Simulation summary

Ca2GeO4 [Pbam], (101) surface / r²SCAN / surface energy per unit area: 0.76 J m⁻²
IrIn3 [P4_2/mnm] / RPBE (remark: on (111)) / EDL capacitance calculated with the RPBE functional: 18.6 μF/cm² / potential of zero charge (RPBE): -0.78 V
Ag6ZnSn [Pmm2] / r²SCAN / net magnetic moment μ: 0.00 Bohr magnetons per atom
La11Au12Bi16As [P1] / PBEsol / shear modulus μ: 35 GPa / Young's modulus (Y): 90 GPa
Ca3Ga3Al [Imm2] / r²SCAN / volume: 24.6 Å³/atom
AgSbSe [Pnma], H interstitial / r2SCAN+rVV10, against HSE06's band edges / distance of the deepest charge transition level from the closer band edge: 0.29 eV / donor ionization energy ΔE_D from the conduction band edge: 0.29 eV / acceptor energy level E_A measured from the top of the valence band: 0.32 eV / defect formation energy of interstitial hydrogen in the +1 charge state for E_F at the top of the valence band: 1.43 eV
cubic Rb2Se / r2SCAN+rVV10 / volume: 42.3 Å³/atom [experiment: volume = 42.97 Å³/atom (diffraction)]
Ni6MnO8 [Cmmm], (100) surface / r2SCAN+U / surface energy per unit area: 1.09 J m⁻²